Simulation summary

Compound & Space group & Case & Theory & Remark & Result & experimental value \\
\hline
rhombohedral CdO$_{3}$Pb & R-3, No. 148 & - & r2SCAN & - & enthalpy of formation -1.13 eV atom⁻¹ & - \\
monoclinic GeO$_{5}$SnSr & C2/c, No. 15 & Si atom occupying a Sn lattice site, substitution level 1/4 & r2SCAN-L & doubtful: it includes the strain energy of another functional's geometry & substitution energy -1.84 eV & - \\
B27 SiTi & - & (110) facet, 6.3 Å thick layer & r2SCAN & - & surface energy γ 1.93 J/m^2 & - \\
Co2PtNi & I4/mmm & neutral Ni-on-Pt antisite, 36-atom cell, from the pure elements & MACE-MPA-0 (machine-learned potential) & - & formation energy E$_{f}$ 0.50 eV & - \\
In4Sn4BiSb3 & P-43m & - & PET-OMat-S (machine-learned potential) & - & Voigt–Reuss–Hill shear modulus 3.64 GPa; polycrystalline Young's modulus (Hill) 10.53 GPa; max. Γ phonon freq. (computed cell) 103.0 cm-1; Hill-averaged Poisson ratio 0.446; longitudinal sound velocity v$_{l}$ (polycrystalline) 2.470 km/s; aggregate shear-wave velocity V$_{S}$ 0.771 km/s & - \\
monoclinic IrMg$_{3}$Zn$_{8}$ & Cm, No. 8 & - & r2SCAN & - & unit cell dimension a 8.695 angstrom; lattice parameter b 5.020 angstrom; c-axis lattice parameter 8.710 angstrom & - \\
trigonal Cl$_{6}$HgRbTl & P312, No. 149 & - & OFR2 & doubtful: it includes the strain energy of another functional's geometry & enthalpy of formation -1.08 eV atom⁻¹ & - \\
cubic HfNiRhSn & F-43m, No. 216 & (110) facet, 6.7 Å thick layer & PBEsol & - & surface energy γ 1.56 J/m^2 & - \\
monoclinic Ca$_{7}$Mg$_{2}$N$_{6}$ & C2/m, No. 12 & S atom occupying a N lattice site (5-fold site), substitution level 1/12 & PBEsol & - & net spin magnetic moment per cell 0.944 μ_B; max. atomic spin moment m$_{s}$ 0.048 μ_B & - \\
Rb2KRhCl6 & P-3m1 & (11-20) surface, 10.5 Å film & r2SCAN & - & ionisation energy 5.92 eV & - \\
monoclinic O$_{6}$SrV$_{2}$ & C2/m, No. 12 & (010) facet, 5.4 Å thick layer & HSE06 & - & computed lowest direct band-gap energy E$_{dir}$ 3.747 eV & - \\
orthorhombic Co$_{2}$Ni$_{4}$PdPt$_{5}$ & Imm2, No. 44 & - & PET-OMat-S (machine-learned potential) & - & V/N 13.3 A^3/atom & - \\
trigonal CuZn$_{6}$Zr$_{2}$ & P-3m1, No. 164 & (0001) facet, 11.0 Å thick layer & HSEsol+SOC & - & work function 4.47 eV & - \\
tetragonal AgCa$_{2}$F$_{8}$La & I4/mmm, No. 139 & Y atom occupying a Ca lattice site, substitution level 1/4 & PBEsol & doubtful & net spin magnetic moment per cell 0.333 μ_B; max. atomic spin moment m$_{s}$ 0.034 μ_B & - \\
tetragonal CCu$_{2}$LaOs$_{2}$ & P4/mmm, No. 123 & - & PET-MAD-S 1.6 (machine-learned potential) & - & V/N 15.5 A^3/atom & - \\
tetragonal Fe$_{3}$Mn & P4/mmm, No. 123 & (110) facet, 5.9 Å thick layer & PBEsol & doubtful & near-Fermi-level density of states (DOS, window half-width ≈ 0.2 eV) 0.952 states/eV per atom; near-E$_{F}$ spin polarization -23.88 %; max. atomic spin moment m$_{s}$ 2.477 μ_B & - \\
MgHf2Ir3 & P4/mmm & (101) surface, 15.0 Å film & PBEsol & - & near-Fermi-level density of states (DOS, window half-width ≈ 0.2 eV) 0.483 states/eV per atom & - \\
monoclinic Se$_{3}$TeW$_{2}$ & P2/m, No. 10 & two-dimensional (2D) nanosheet, thickness 1 layer & r2SCAN+D3(BJ)-ATM & - & hole effective mass (harmonic mean over directions) 0.440 m0 & - \\
orthorhombic As$_{2}$Te$_{2}$TiZr & Imm2, No. 44 & - & PBEsol & - & bulk elastic modulus 94 GPa & - \\
orthorhombic Al$_{5}$Co$_{4}$Ir & Cmmm, No. 65 & - & LDA & - & computed band-gap energy 0.00 eV & - \\
orthorhombic NdPt & Cmcm, No. 63 & - & r2SCAN & - & near-Fermi-level density of states (DOS, window half-width ≈ 0.2 eV) 0.976 states/eV per atom; Fermi velocity averaged over the Fermi surface 3.330 10⁵ m/s; near-E$_{F}$ spin polarization 45.95 %; max. atomic spin moment m$_{s}$ 2.869 μ_B & ordered moment = 2.34 μB (polycrystal, for Nd, 4.2 K, neutron diffraction) \\
CdMn2Br6 & - & Se substituting for Br in a sheet, 1 in 24 & PBEsol & - & ionisation energy 5.51 eV & - \\
trigonal Al$_{2}$HfTi$_{3}$ & P-3m1, No. 164 & vanadium atom occupying a Hf lattice site, substitution level 1/6 & r2SCAN & - & near-Fermi-level density of states (DOS, window half-width ≈ 0.4 eV) 0.917 states/eV per atom & - \\
Tl3CoCl5 & I4/mcm & - & BEEF-vdW & - & max. atomic spin moment m$_{s}$ 2.434 μ_B & - \\